First-principles data

According to DFT (r2SCAN), MgFe$_{2}$PdO$_{6}$ in No. 146 has a largest atomic moment of 3.79 μB, a magnetisation of 0.00 T and a lead of parallel spins over the best other order of -40 meV per magnetic atom. At the DFT (r2SCAN) level, Sc$_{3}$UN$_{4}$ in No. 139 shows a largest atomic moment of 0.94 μB, a magnetisation of 0.00 T, a size of the spin polarisation at Fermi level of 0.00 % and a lead of parallel spins over the best other order of -26 meV per magnetic atom. At the r²SCAN+U+rVV10 level, Ba$_{3}$VO$_{5}$ in No. 140 (remark: the magnetic order is undecided) shows a largest atomic moment of 0.71 μB, a magnetisation of 0.00 T and a lead of parallel spins over the best other order of 0.0 meV per magnetic atom. According to DFT (r2SCAN), Sr$_{3}$FeN$_{3}$ in No. 176 has a largest atomic moment of 1.69 μB, a magnetisation of 0.00 T, a size of the spin polarisation at Fermi level of 0.00 % and a lead of parallel spins over the best other order of -62 meV per magnetic atom. According to DFT (r2SCAN), Sc$_{2}$Mn$_{3}$RhSi$_{4}$ in No. 115 has a largest atomic moment of 2.95 μB, a magnetisation of 0.11 T, a size of the spin polarisation at Fermi level of 22 % and a lead of parallel spins over the best other order of -4 meV per magnetic atom. At the DFT (r2SCAN) level, La$_{3}$Hg in No. 194 (remark: the magnetic order is undecided) shows a largest atomic moment of 0.13 μB, a magnetisation of 0.06 T, a size of the spin polarisation at Fermi level of 22 % and a lead of parallel spins over the best other order of 2 meV per magnetic atom. At the r²SCAN+rVV10 level, Cu3Se2 in P-421m (remark: the magnetic order is undecided) shows a largest atomic moment of 0.11 μB, a magnetisation of 0.07 T, a size of the spin polarisation at Fermi level of 21 % and a lead of parallel spins over the best other order of 1 meV per magnetic atom. At the DFT (r2SCAN) level, Ni31Ga in I4/mmm shows a largest atomic moment of 0.82 μB, a magnetisation of 0.75 T, a size of the spin polarisation at Fermi level of 76 % and a lead of parallel spins over the best other order of 31 meV per magnetic atom. According to r²SCANh, Ca$_{32}$Ti$_{7}$MoN$_{32}$ in No. 1 (remark: the magnetic order is undecided) has a largest atomic moment of 0.05 μB and a magnetisation of 0.02 T. At the DFT (r2SCAN) level, Tb4HgS2 in R-3m (remark: 4f moments left out; the magnetic order is undecided) shows a largest atomic moment of 0.09 μB, a magnetisation of 0.04 T and a size of the spin polarisation at Fermi level of 32 %. At the DFT (r2SCAN) level, Zr$_{3}$Rh in No. 121 (remark: the magnetic order is undecided) shows a largest atomic moment of 0.13 μB, a magnetisation of 0.04 T, a size of the spin polarisation at Fermi level of 6 % and a lead of parallel spins over the best other order of 2 meV per magnetic atom. At the r²SCAN+rVV10 level, nickel thiocyanate in No. 12 shows a largest atomic moment of 1.46 μB, a magnetisation of 0.00 T and a lead of parallel spins over the best other order of -4 meV per magnetic atom. When it is measured, the ordered moment is 1.75 μB (for Ni, at 1.5 K, by neutron diffraction, on a powder). At the DFT (r2SCAN) level, Sr$_{7}$Pa$_{4}$TiF$_{44}$ in No. 1 (remark: the magnetic order is undecided) shows a largest atomic moment of 0.53 μB, a magnetisation of 0.03 T and a lead of parallel spins over the best other order of 0.0 meV per magnetic atom. At the DFT (r2SCAN) level, rubidium ozonide in No. 4 (remark: the magnetic order is undecided) shows a largest atomic moment of 0.30 μB, a magnetisation of 0.17 T and a lead of parallel spins over the best other order of -1 meV per magnetic atom. According to r²SCAN+rVV10, Y6PdTe2 in Pnma (remark: the magnetic order is undecided) has a largest atomic moment of 0.09 μB, a magnetisation of 0.01 T and a size of the spin polarisation at Fermi level of 6 %. At the r²SCAN+rVV10 level, Y6MnBi2 in P-62m shows a largest atomic moment of 3.90 μB, a magnetisation of 0.06 T, a size of the spin polarisation at Fermi level of 26 % and a lead of parallel spins over the best other order of 119 meV per magnetic atom.